First-principles data

RuRh$_3$ (space group #123) by DFT (r2SCAN) (remark: metallic, and in good metals electrons carry most of the heat) => electronic thermal conductivity κ$_e$ at 300 K estimated using the Wiedemann-Franz law 95 W/(m·K), ratio of bulk to shear moduli (K/G) 1.66, longitudinal elastic wave velocity (v$_l$) 6.55 km s⁻¹, S-wave velocity V$_S$ 3.78 km s⁻¹, average acoustic velocity 4.20 km s⁻¹, Debye temperature 523 K, minimum phonon thermal conductivity 1.4 W/(m·K) [experimental value: Rh0.75Ru0.25 (alloy, Fm-3m): Debye temperature 396.9 K (calorimetric, from 1.4 to 4.2 K data, low-temperature specific heat)]
FeCo (space group #227) by DFT (r2SCAN) (remark: metallic, and in good metals electrons carry most of the heat) => PBEsol Wiedemann-Franz electronic thermal conductivity κ$_{el}$ at 300 K 270 W/(m·K), ratio of bulk to shear moduli (K/G) 1.82, longitudinal elastic wave velocity (v$_l$) 6.39 km s⁻¹, S-wave velocity V$_S$ 3.60 km s⁻¹, average acoustic velocity 4.00 km s⁻¹, Debye temperature 530 K, minimum phonon thermal conductivity 1.5 W/(m·K)
MgAgAu$_2$ (space group #139) by DFT (r2SCAN) (remark: metallic, and in good metals electrons carry most of the heat) => electronic thermal conductivity κ$_e$ at 300 K estimated using the Wiedemann-Franz law 170 W/(m·K), ratio of bulk to shear moduli (K/G) 3.82, longitudinal elastic wave velocity (v$_l$) 3.46 km s⁻¹, S-wave velocity V$_S$ 1.52 km s⁻¹, average acoustic velocity 1.72 km s⁻¹, Debye temperature 198 K, minimum phonon thermal conductivity 0.54 W/(m·K)
Mg$_2$TiTaN$_4$ (space group #10) by DFT (r2SCAN) (remark: metallic, and in good metals electrons carry most of the heat) => PBEsol Wiedemann-Franz electronic thermal conductivity κ$_{el}$ at 300 K 18 W/(m·K), ratio of bulk to shear moduli (K/G) 1.34, longitudinal elastic wave velocity (v$_l$) 8.08 km s⁻¹, S-wave velocity V$_S$ 4.94 km s⁻¹, average acoustic velocity 5.46 km s⁻¹, Debye temperature 752 K, minimum phonon thermal conductivity 2.1 W/(m·K)
Y$_2$CuGa$_3$ (space group #156) by DFT (r2SCAN) (remark: metallic, and in good metals electrons carry most of the heat) => electronic thermal conductivity κ$_e$ at 300 K estimated using the Wiedemann-Franz law 23 W/(m·K), ratio of bulk to shear moduli (K/G) 1.43, longitudinal elastic wave velocity (v$_l$) 5.04 km s⁻¹, S-wave velocity V$_S$ 3.04 km s⁻¹, average acoustic velocity 3.36 km s⁻¹, Debye temperature 370 K, minimum phonon thermal conductivity 0.85 W/(m·K)
Er$_3$InN (space group #221) by DFT (r2SCAN) (remark: metallic, and in good metals electrons carry most of the heat) => electronic thermal conductivity κ$_e$ at 300 K estimated using the Wiedemann-Franz law 31 W/(m·K), ratio of bulk to shear moduli (K/G) 1.32, longitudinal elastic wave velocity (v$_l$) 4.50 km s⁻¹, S-wave velocity V$_S$ 2.76 km s⁻¹, average acoustic velocity 3.05 km s⁻¹, Debye temperature 328 K, minimum phonon thermal conductivity 0.73 W/(m·K)
AuGa$_2$ (space group #225) by DFT (r2SCAN) (remark: metallic, and in good metals electrons carry most of the heat) => electronic thermal conductivity κ$_e$ at 300 K estimated using the Wiedemann-Franz law 71 W/(m·K), ratio of bulk to shear moduli (K/G) 4.67, longitudinal elastic wave velocity (v$_l$) 3.40 km s⁻¹, S-wave velocity V$_S$ 1.39 km s⁻¹, average acoustic velocity 1.57 km s⁻¹, Debye temperature 176 K, minimum phonon thermal conductivity 0.48 W/(m·K) [experimental value: Debye temperature 192 K (calorimetric, specific heat at 1.4-4.2 K)]
NbCoSi (space group #62) by DFT (r2SCAN) (remark: metallic, and in good metals electrons carry most of the heat) => electronic thermal conductivity κ$_e$ at 300 K estimated using the Wiedemann-Franz law 15 W/(m·K), ratio of bulk to shear moduli (K/G) 1.67, longitudinal elastic wave velocity (v$_l$) 7.49 km s⁻¹, S-wave velocity V$_S$ 4.32 km s⁻¹, average acoustic velocity 4.80 km s⁻¹, Debye temperature 604 K, minimum phonon thermal conductivity 1.6 W/(m·K)
CrB-type HfAl by DFT (r2SCAN) (remark: metallic, and in good metals electrons carry most of the heat) => electronic thermal conductivity κ$_e$ at 300 K estimated using the Wiedemann-Franz law 29 W/(m·K), ratio of bulk to shear moduli (K/G) 1.52, longitudinal elastic wave velocity (v$_l$) 5.07 km s⁻¹, S-wave velocity V$_S$ 3.00 km s⁻¹, average acoustic velocity 3.32 km s⁻¹, Debye temperature 372 K, minimum phonon thermal conductivity 0.87 W/(m·K)
YMn6Sn6 (space group P6/mmm, #191) by DFT (r2SCAN) (remark: metallic, and in good metals electrons carry most of the heat) => PBEsol Wiedemann-Franz electronic thermal conductivity κ$_{el}$ at 300 K 37 W/(m·K), ratio of bulk to shear moduli (K/G) 1.22, longitudinal elastic wave velocity (v$_l$) 4.06 km s⁻¹, S-wave velocity V$_S$ 2.54 km s⁻¹, average acoustic velocity 2.80 km s⁻¹, Debye temperature 309 K, minimum phonon thermal conductivity 0.70 W/(m·K)
LaRhP (space group #109) by DFT (r2SCAN) (remark: metallic, and in good metals electrons carry most of the heat) => electronic thermal conductivity κ$_e$ at 300 K estimated using the Wiedemann-Franz law 10 W/(m·K), ratio of bulk to shear moduli (K/G) 3.13, longitudinal elastic wave velocity (v$_l$) 4.91 km s⁻¹, S-wave velocity V$_S$ 2.32 km s⁻¹, average acoustic velocity 2.61 km s⁻¹, Debye temperature 284 K, minimum phonon thermal conductivity 0.71 W/(m·K)
Rh$_3$Pt (space group #221) by DFT (r2SCAN) (remark: metallic, and in good metals electrons carry most of the heat) => electronic thermal conductivity κ$_e$ at 300 K estimated using the Wiedemann-Franz law 120 W/(m·K), ratio of bulk to shear moduli (K/G) 1.98, longitudinal elastic wave velocity (v$_l$) 5.63 km s⁻¹, S-wave velocity V$_S$ 3.09 km s⁻¹, average acoustic velocity 3.45 km s⁻¹, Debye temperature 425 K, minimum phonon thermal conductivity 1.1 W/(m·K)
MgTiTa (space group #129) by DFT (r2SCAN) (remark: metallic, and in good metals electrons carry most of the heat) => electronic thermal conductivity κ$_e$ at 300 K estimated using the Wiedemann-Franz law 15 W/(m·K), ratio of bulk to shear moduli (K/G) 1.78, longitudinal elastic wave velocity (v$_l$) 4.50 km s⁻¹, S-wave velocity V$_S$ 2.55 km s⁻¹, average acoustic velocity 2.83 km s⁻¹, Debye temperature 315 K, minimum phonon thermal conductivity 0.74 W/(m·K)
Sc$_3$ZnAl$_2$ (space group #123) by DFT (r2SCAN) (remark: metallic, and in good metals electrons carry most of the heat) => PBEsol Wiedemann-Franz electronic thermal conductivity κ$_{el}$ at 300 K 32 W/(m·K), ratio of bulk to shear moduli (K/G) 1.65, longitudinal elastic wave velocity (v$_l$) 6.35 km s⁻¹, S-wave velocity V$_S$ 3.68 km s⁻¹, average acoustic velocity 4.08 km s⁻¹, Debye temperature 455 K, minimum phonon thermal conductivity 1.1 W/(m·K)
Pd3Cu (space group Pm-3m) by DFT (r2SCAN) (remark: metallic, and in good metals electrons carry most of the heat) => electronic thermal conductivity κ$_e$ at 300 K estimated using the Wiedemann-Franz law 130 W/(m·K), ratio of bulk to shear moduli (K/G) 3.39, longitudinal elastic wave velocity (v$_l$) 4.72 km s⁻¹, S-wave velocity V$_S$ 2.17 km s⁻¹, average acoustic velocity 2.44 km s⁻¹, Debye temperature 301 K, minimum phonon thermal conductivity 0.86 W/(m·K)
Sc$_2$Si$_3$ (space group #43) by DFT (r2SCAN) (remark: metallic, and in good metals electrons carry most of the heat) => electronic thermal conductivity κ$_e$ at 300 K estimated using the Wiedemann-Franz law 15 W/(m·K), ratio of bulk to shear moduli (K/G) 1.96, longitudinal elastic wave velocity (v$_l$) 7.20 km s⁻¹, S-wave velocity V$_S$ 3.97 km s⁻¹, average acoustic velocity 4.42 km s⁻¹, Debye temperature 517 K, minimum phonon thermal conductivity 1.3 W/(m·K)